Calculated properties

r2SCAN run on tetragonal Sr2Ca2As2S (I4/mmm, #139) (remark: without LO-TO splitting) finished: highest optical phonon frequency at Γ = 451 cm⁻¹
PET-MAD-S 1.6 (machine-learned potential) run on orthorhombic BeHgS2 (Pmc21, #26) (remark: without LO-TO splitting) finished: highest optical phonon frequency at Γ = 583 cm⁻¹
r2SCAN run on trigonal Ga2AlN3 (P3m1, #156) (remark: without LO-TO splitting) finished: highest optical phonon frequency at Γ = 768 cm⁻¹
r2SCAN run on tetragonal LaAsO4 (I41/amd, #141), at the lattice parameters of InAsO4 (remark: without LO-TO splitting) finished: highest optical phonon frequency at Γ = 1063 cm⁻¹
HSE06 run on hexagonal BaHOBr (P63mc, #186), at the lattice parameters of SrHOBr (remark: without LO-TO splitting) finished: highest optical phonon frequency at Γ = 3817 cm⁻¹
r2SCAN run on tetragonal Bi2O2Se (I4/mmm, #139), under 2.5 GPa pressure (remark: without LO-TO splitting) finished: highest optical phonon frequency at Γ = 449 cm⁻¹
LDA run on AgCuIn4 (P4/mmm) (remark: without LO-TO splitting) finished: highest optical phonon frequency at Γ = 173 cm⁻¹
PBEsol run on La2Fe2Al2C (C2/m), +0.8% biaxial strain in the (001) plane (remark: without LO-TO splitting) finished: highest optical phonon frequency at Γ = 846 cm⁻¹
PBEsol run on orthorhombic NbW2CN2 (Amm2, #38) (remark: without LO-TO splitting) finished: highest optical phonon frequency at Γ = 672 cm⁻¹
r2SCAN run on orthorhombic In2BiSbS6 (Pmn21, #31), -0.75% biaxial strain parallel to (100) (remark: without LO-TO splitting) finished: highest optical phonon frequency at Γ = 322 cm⁻¹
LDA run on Al2Ga2Sb3As (P3m1) (remark: without LO-TO splitting) finished: highest optical phonon frequency at Γ = 354 cm⁻¹
rigid-ion Morse (force field) run on akimotoite (MgSiO3) (remark: without LO-TO splitting) finished: highest optical phonon frequency at Γ = 919 cm⁻¹; vs measured: highest zone-centre phonon 802 cm⁻¹ (powder, 293 K, Raman spectroscopy)
r2SCAN run on Ti3VAl2C2 (P3m1) (remark: without LO-TO splitting) finished: highest optical phonon frequency at Γ = 663 cm⁻¹
r2SCAN+D3(BJ) run on triclinic AlSeCl7 (P1, #1), under 2 GPa pressure (remark: without LO-TO splitting) finished: highest optical phonon frequency at Γ = 546 cm⁻¹
r2SCAN+D3(BJ) run on tetragonal Zr3Te2 (I4/mmm, #139) (remark: without LO-TO splitting) finished: highest optical phonon frequency at Γ = 223 cm⁻¹
MACE-MPA-0 (machine-learned potential) run on monoclinic PtCoSi2 (P21, #4) (remark: without LO-TO splitting) finished: highest optical phonon frequency at Γ = 341 cm⁻¹
LDA run on tetragonal CCl4 (I-42m, #121) (remark: without LO-TO splitting) finished: highest optical phonon frequency at Γ = 723 cm⁻¹
CHGNet 0.3.0 (machine-learned potential) run on L21 MnCo2Al, +2.4% biaxial strain parallel to (111) (remark: without LO-TO splitting) finished: highest optical phonon frequency at Γ = 319 cm⁻¹
PET-OMAD-S (machine-learned potential) run on rhombohedral InAlTe3 (R3c, #161) (remark: without LO-TO splitting) finished: highest optical phonon frequency at Γ = 247 cm⁻¹
PBEsol run on tetragonal La2O2Te (I4/mmm, #139), +0.75% [110] uniaxial strain (remark: without LO-TO splitting) finished: highest optical phonon frequency at Γ = 421 cm⁻¹
MACE-MPA-0 (machine-learned potential) run on monoclinic Ga2Al3O8 (C2/m, #12) (remark: without LO-TO splitting) finished: highest optical phonon frequency at Γ = 705 cm⁻¹
r2SCAN run on MgSO4 (I41/amd) (remark: without LO-TO splitting) finished: highest optical phonon frequency at Γ = 1147 cm⁻¹; vs measured: MgSO4 (Pnma): highest zone-centre phonon 1256 cm⁻¹ (powder, Raman spectroscopy)
r2SCAN run on hexagonal PbTe (P63/mmc, #194) (remark: without LO-TO splitting) finished: highest optical phonon frequency at Γ = 101 cm⁻¹; vs measured: PbTe (Fm-3m): highest zone-centre phonon 31.7 cm⁻¹ (a transverse optical mode, at 300 K)
PET-OMat-S (machine-learned potential) run on Ca2In3GaTe8 (Pm) (remark: without LO-TO splitting) finished: highest optical phonon frequency at Γ = 204 cm⁻¹